## Al4CoRu2 in R-3m, no. 166, +2% axial strain along [11-20] at fixed cross-section
HSE06 results
calculated energy gap: 0.00 eV

## AlRu2Mn in R-3m, no. 166
r2SCAN results
atomic volume: 13.1 Å3/atom

## Ir5Re in Cmmm, no. 65
HSE06 results
formation enthalpy: -0.14 eV atom⁻¹

## TaNaO3 in R-3, no. 148
r2SCAN+D3(BJ) results
atomic volume: 12.6 Å3/atom
observed: TaNaO3 (Pnma): volume = 12.54 Å³/atom (diffraction)

## Rh5W3 in Amm2, no. 38, external pressure of 4.5 GPa
HSE06 results
D(E) averaged from about 0.2 eV below to about 0.2 eV above E_F: 0.573 states/eV per atom

## PdAuCuZn in Pmmm
SevenNet-l3i5 (machine-learned potential) results
atomic volume: 14.8 Å3/atom

## LuNaSb2O6 in R3, no. 146
PBEsol results
G_VRH: 39.51 GPa
C44: 38.16 GPa
polycrystalline shear wave velocity: 2.476 km s⁻¹
θ_D^el: 340.5 K

## Mn2TiCrTa2 in C2/m, no. 12, using the Ta2CrMn2Co cell parameters
r2SCAN results
remark: without LO-TO splitting
highest phonon wavenumber at q = 0 (without LO–TO splitting): 468 cm^-1

## NbTi3C2N2 in Pmm2, no. 25
PBEsol results
formation enthalpy: -0.85 eV atom⁻¹

## Au in Fm-3m, +2% uniaxial strain along [110]
PBEsol results
atomic volume: 17.1 Å3/atom
observed: unstrained Au (Fm-3m): volume = 16.96 Å³/atom (diffraction)

## CuZnSr3O5 in Imm2, no. 44
PBEsol results
bulk modulus K: 109 GPa

## Hg3ZnMg2Se3Te3 in Cm, no. 8
PBEsol results
atomic volume: 29.7 Å3/atom

## AlB2-type VB2 in P6/mmm, no. 191, [0001], [1-100] shear strain component = +4.5%
PET-MAD-S 1.6 (machine-learned potential) results
total energy per atom referenced to zero strain: 10.41 meV per atom
shear stress: 9.777 GPa

## Cd2ZnIr3Sr6 in Cm, no. 8
PBEsol results
formation enthalpy: -0.16 eV atom⁻¹

## InAgGeSe4 in I-4, no. 82
r2SCAN results
frequency of the lowest Γ-point optical mode (negative values denote imaginary frequencies): 45.80 cm^-1

## Ru2CaS5O in Cm, no. 8
LDA results
remark: doubtful: it includes the strain energy of another functional's geometry
formation enthalpy: -0.93 eV atom⁻¹